Simulation summary

We ran DFT (LDA) on Sr2Fe2OS2Cl2 (space group I4/mmm) (+2% uniaxial strain along [001]) and found that its net spin moment is 0.88 μ_B/atom.

When CdCrF6 (space group R-3) (on the lattice of ZnCrF6) is calculated with DFT (r2SCAN), the net spin moment is 0.25 μ_B/atom.

We ran OFR2 on Na2AuCoO4 (space group Cm) (+1.5% biaxial strain in the (100) plane) and found that its net spin moment is 0.00 μ_B/atom.

When Ti2CuAl3 (space group R-3m) (+2.25% biaxial strain in the (11-20) plane, other dimensions held) is calculated with DFT (LDA), the net spin moment is 0.00 μ_B/atom.

We ran DFT (LDA) on CrFe2Pd2 (space group I4/mmm) (at 4.5 GPa) (remark: doubtful: the result may owe much to the strain of another method's geometry) and found that its net spin moment is 0.71 μ_B/atom.

We ran r2SCAN+rVV10 on VMn2 (space group C2/m) (on the lattice of VMo2) (remark: doubtful) and found that its net spin moment is 1.41 μ_B/atom.

We ran WC on VCu2 (space group Cmcm) (on the lattice of VAu2) and found that its net spin moment is 0.00 μ_B/atom.

We ran TASK on MnInGaTe4 (space group I-4) (on the lattice of MgInGaTe4) and found that its net spin moment is 0.71 μ_B/atom.

We ran TM on UCdNAs (space group R-3m) and found that its net spin moment is 0.25 μ_B/atom.

When Ag3CoAl4 (space group P4/mmm) is calculated with optB86b-vdW, the net spin moment is 0.07 μ_B/atom.

We ran r2SCAN+SOC on ScMnNiPt (space group F-43m) (on the lattice of ScMnRhPt) and found that its net spin moment is 1.24 μ_B/atom.

When MgSc2Rh (space group P4mm) (at 6 GPa) is calculated with optB86b-vdW, the net spin moment is 0.00 μ_B/atom.

We ran DFT-PBEsol on NiAuAg2 (space group R3m) and found that its net spin moment is 0.07 μ_B/atom.

When L12 Ni3In (+1.2% uniaxial strain along [001]) is calculated with hybrid DFT (HSE06), the net spin moment is 0.35 μ_B/atom.

When L10 FeCo (space group P4/mmm) is calculated with DFT-PBEsol, the net spin moment is 2.22 μ_B/atom. Measurements on FeCo (CuZn type, Pm-3m) find a saturation moment per atom of 2.35 μB (0 K, ordered state).

When SrHfCoAs2 (space group I-4m2) is calculated with PBEsol+SOC, the net spin moment is 0.20 μ_B/atom.

We ran DFT (r2SCAN) on MnCo3Ga4 (space group P4/mmm) (+1% uniaxial strain along [001]) and found that its net spin moment is 0.57 μ_B/atom.

We ran WC on Ti3Rh (space group Fm-3m) (remark: not the ground state) and found that its net spin moment is 0.44 μ_B/atom.

When CoPt3 (space group I4/mmm) is calculated with DFT (r2SCAN), the net spin moment is 0.77 μ_B/atom. Experimentally, Co0.25Pt0.75 (Pm-3m) has a saturation moment per atom of 0.61 μB.

When FeCo2NiN (space group P4/mmm) (on the lattice of FeCo2PdN) is calculated with PBEsol+SOC, the net spin moment is 1.24 μ_B/atom.

We ran DFT (r2SCAN) on ErSi2 (space group I41/amd) (remark: doubtful: it relaxed to a cell whose proportions differ from the given one's by over 8%) and found that its net spin moment is 0.84 μ_B/atom.

We ran r2SCAN+D3(BJ)-ATM on VRuPtAu (space group Pmmm) (+3% biaxial strain in the (100) plane) (remark: doubtful) and found that its net spin moment is 0.05 μ_B/atom.

When Rb2MnI4 (space group I4/mmm) (-2.25% biaxial strain in the (001) plane, other dimensions held) is calculated with M06-SX, the net spin moment is 0.00 μ_B/atom.

When BaNiZnF6 (space group P312) is calculated with DFT (r2SCAN), the net spin moment is 0.22 μ_B/atom.